First-principles data

According to LDA, tetragonal Pd₂Zn (I4/mmm, No. 139) has a calculated band-gap energy of 0.00 eV.
Measurements on SmScO3 (Pnma) find a band gap of 5.55 eV (film, ellipsometry). At the HSE06 level, perovskite SmScO₃ (remark: 4f levels left out) shows a calculated band-gap energy of 6.23 eV.
According to HSE06, KNaLiP7 (P212121) has a calculated band-gap energy of 2.94 eV.
According to HSEsol, monoclinic SnTa₂O₆ (Cm, No. 8) has a calculated band-gap energy of 3.48 eV.
At the GW (G0W0@r2SCAN) level, monoclinic Tl₅SrTiNbSe₈ (P2₁, No. 4) (start: r²SCAN) shows a calculated band-gap energy of 2.71 eV.
At the HSE06 level, monoclinic BaSr₆PbBe₄Ti₇O₂₆ (Cm, No. 8) shows a calculated band-gap energy of 3.24 eV.
According to HSE06, sodalite-type Mg₄P₆N₁₂S has a calculated band-gap energy of 6.38 eV.
According to DD-r2SCANH with spin-orbit coupling, rhombohedral Fe₇Ga₅Al₁₉ (R3, No. 146) has a calculated band-gap energy of 0.44 eV.
According to HSE06, orthorhombic CsRbInSb₂ (Cmcm, No. 63) has a calculated band-gap energy of 1.02 eV.
According to G0W0 with spin-orbit coupling, cubic PtGeS (P2₁3, No. 198) has a calculated band-gap energy of 1.52 eV.
At the HSE06+D3 level, alpha-BeCl₂ (Ibam, No. 72) shows a calculated band-gap energy of 7.88 eV.
According to r2SCAN, orthorhombic Ge₄Se (Immm, No. 71) has a calculated band-gap energy of 0.00 eV.